DFT results

r2SCAN+rVV10 predicts that Ti7WN8 (Fm-3m) has a volume per atom of 9.5 Å³/atom.

r2SCAN gives Nd2Co2Ga (Immm) a volume per atom of 20.3 Å³/atom.

r2SCAN gives AgZn2InTe4 (I-4) a volume per atom of 31.1 Å³/atom.

r2SCAN gives Mg2BN2Br (C2/c) a volume per atom of 15.4 Å³/atom.

r2SCAN+rVV10 gives Sr8Sb4OF2 (I4/mmm) a volume per atom of 28.7 Å³/atom.

HSE06+D3 predicts that chalcopyrite CdSnAs2 (I-42d) has a volume per atom of 27.1 Å³/atom.

r2SCAN+rVV10 gives tetragonal SrBi2Ta2O9 a volume per atom of 13.3 Å³/atom. In experiments on SrBi2Ta2O9 (I4/mmm), the volume is 13.85 Å³/atom (diffraction).

r2SCAN+rVV10 gives BaSi2-type BaGe2 a volume per atom of 29.9 Å³/atom. Measurements on BaGe2 (I41/amd) find a volume of 27.76 Å³/atom (diffraction).

PBEsol predicts that Ca7Pt24GeO48 (Cmmm) has a volume per atom of 11.8 Å³/atom.

r2SCAN predicts that Sc6IrO12 (R-3) has a volume per atom of 11.3 Å³/atom.

r2SCAN gives LaNi4Ge (Cmmm) a volume per atom of 14.5 Å³/atom.

r2SCAN gives CaV2O4 (I4_1/a) a volume per atom of 11.4 Å³/atom. In experiments on CaV2O4 (Pnma), the volume is 10.54 Å³/atom (diffraction).